Crystal	Space group	Case	Functional	Remark	Result	experiment
Zr2TaS5Te	Cm, monoclinic	+1% biaxial strain in the (001) plane, other dimensions held	r2SCAN+D3(BJ)	-	nearest-neighbor distance averaged over all atoms 2.546 Å; shortest Te–neighbor distance in the first coordination shell 2.888 Å; distance from tellurium to the furthest atom in its first coordination sphere 2.907 Å	-
Ca2MgRhO6	R-3, rhombohedral	-3.6% biaxial strain in the (0001) plane	DFT (PBEsol)	not the ground state; doubtful	mean atomic volume 10.9 Å³/atom	-
C12H14MnN4O14	P-1, triclinic	-	r2SCAN+rVV10	-	total magnetic moment per atom 0.11 μ_B/atom	-
demicheleite-(I) (BiSI)	-	-	r2SCAN+D3(BJ)	-	mean atomic volume 31.1 Å³/atom	volume 29.62 Å³/atom (diffraction)
NaSrHfNbO6	F-43m, cubic	-	hybrid DFT (HSE06)	-	mean atomic volume 13.0 Å³/atom	-
NiAs-type BeSe	-	at 2 GPa	HLE16	-	conduction-band effective mass 0.40 m_e	-
2H-ZnSe	-	+3% uniaxial strain along [11-20]	PET-MAD-S 1.6 (machine-learned potential)	-	strain energy 4.741 meV/atom; uniaxial stress (tension positive) 2.252 GPa	-
RuGe2	P4/mmm, tetragonal	-	MACE-MPA-0 (machine-learned potential)	-	formation enthalpy -0.18 eV atom⁻¹	-
C4H6Cl10Ge4	P-1, triclinic	+0.5% uniaxial strain along [010]	HSE06+D3	-	theoretical energy band gap 5.35 eV	-
FeTaTe3	P21/m, monoclinic	spins ferromagnetic	rev-vdW-DF2	-	mean atomic volume 25.1 Å³/atom	FeTaTe3 (P21): volume 25.28 Å³/atom (diffraction)
USi3	Pm-3m	+0.5% biaxial strain in the (001) plane	DFT (r2SCAN)	-	mean atomic volume 16.2 Å³/atom	unstrained USi3 (Pm-3m): volume 16.36 Å³/atom (diffraction)
skippenite (Bi2Se2Te)	R-3m, rhombohedral	+3.6% uniaxial strain along [0001], other dimensions held	HSE06+D3	-	nearest-neighbor distance averaged over all atoms 2.931 Å; shortest Bi–neighbor distance in the first coordination shell 2.856 Å; distance from bismuth to the furthest atom in its first coordination sphere 3.229 Å	-